DFT results

Formula & Space group & System & Functional & Remark & Result & observed \\
\hline
vacancy-ordered double perovskite rubidium hexachloroplatinate & Fm3̄m & - & DFT-PBEsol & - & lattice constant a 9.884 Å & a = 9.9 Å (K2PtCl6 type (J1_1)) \\
Th₃Co₃Sn₂Pb & Amm2 & - & DFT-PBEsol & - & V/N 20.7 Å³/atom & - \\
w-boron nitride(112̄0) slab & P6₃mc & 3.8 Å slab & HSE06@PBE & - & computed bandgap energy 3.57 eV & bulk BN (hexagonal, P63/mmc): band gap 6.4 eV (approximate) \\
In₂AlP₃(010) slab & Imm2 & 6.1 Å slab & HSE06@PBE & - & electron affinity (EA) 4.42 eV & - \\
KFeCl3 & Pnma & (001) surface, 14.2 Å film & DFT-PBEsol & - & IP 4.06 eV & - \\
ordered Sn₀.₅Si₀.₅O₂ & Cmmm & - & rigid-ion Morse (force field) & - & V/N 10.1 Å³/atom & - \\
Mg2CdHgTe4 & Cm & - & DFT-PBE & without LO-TO splitting & ω_max(Γ) 248 cm-1 & - \\
CoCu & R3̄m & - & DFT (LDA) & - & density of states within about 0.2 eV of the Fermi energy 1.128 states/eV per atom; ⟨vF⟩ 3.054 10⁵ m/s; spin polarization P close to the Fermi level -62.91 %; highest spin magnetic moment among all atomic sites 1.384 μB & - \\
AgBP₂S₆ & C2 & 2D form, N = 2 layers & PW91 & - & electron affinity (EA) 4.50 eV & - \\
HfTiN2 & P-6m2 & (11-20) surface, 9.1 Å film & DFT-PBE & - & workfunction 3.67 eV & - \\
wurtzite zinc telluride & - & In-for-Zn substitution (In_{Zn}), 1-in-18 doping, with +0.8% equibiaxial strain parallel to (0001) & PET-OMat-S+D3(BJ) (machine-learned potential) & - & substitution energy E_sub 0.61 eV & - \\
tin (Sn) & - & (111)-oriented slab, thickness ≈ 8 Å, Ag substituted for the outermost Sn & DFT-PBEsol & - & computed bandgap energy 0.00 eV & - \\
Na₄Bi₃SbSe₈ & R3̄m & - & DFT-PBE & - & formation energy per atom -0.71 eV/atom & - \\
Pd2Si & Pnma & neutral Pd-on-Si antisite, 24-atom cell, Pd-rich & LAK & doubtful: it includes the strain energy of another functional's geometry & E_f 0.78 eV & - \\
ordered Cd₀.₅Zn₀.₅S & P4̄m2 & Au-for-Cd substitution (Au_{Cd}), 1-in-8 replacement & PET-OMAD-S (machine-learned potential) & - & substitution energy E_sub 2.00 eV & - \\
Nd2SbO2 & I4/mmm & (101) surface, 3.8 Å film & SevenNet-l3i5 (machine-learned potential) & - & specific surface energy 0.69 J/m² & - \\
W₂CrMoO₁₂ & Pmm2 & - & DFT-PBEsol & - & density of states within about 0.4 eV of the Fermi energy 0.116 states/eV per atom & - \\
marcasite-type osmium diphosphide(010) slab & - & 11.8 Å slab & WC & - & IP 5.37 eV & - \\
HfTa2C3 & P-3m1 & (10-10) surface, 8.3 Å film & DFT (r2SCAN) & - & workfunction 4.56 eV & - \\
B6N5P & R3 & neutral P-on-B antisite (site 1 of 4), 48-atom cell & DFT (r2SCAN) & - & average outward displacement of the defect's nearest neighbors 0.255 Å; largest displacement magnitude among host-lattice atoms 0.276 Å & - \\
3R-molybdenum disulfide & - & 2D form, N = 3 layers & HSE06@PBE & doubtful & IP 5.33 eV & MoS2 (2H monolayer, P63/mmc): ionisation energy 6.02 eV (monolayer, UPS) \\
sodium iron arsenide (NaFeAs) & P4/nmm & (100) slab, 7.7 Å slab & DFT-PBEsol & doubtful & density of states within about 0.2 eV of the Fermi energy 1.202 states/eV per atom & - \\
ordered WS₀.₅Se₁.₅ & C2/m & 2D form, N = 2 layers & PBE+D3(BJ) & doubtful & effective mass of electrons 0.74 mₑ & - \\
titanium dioxide (TiO₂) & Pnma & (001) slab, 4.5 Å slab & DFT-PBEsol & - & specific surface energy 0.79 J/m² & TiO2 (rutile, P42/mnm): mean surface energy 2.2 J/m² (calorimetry) \\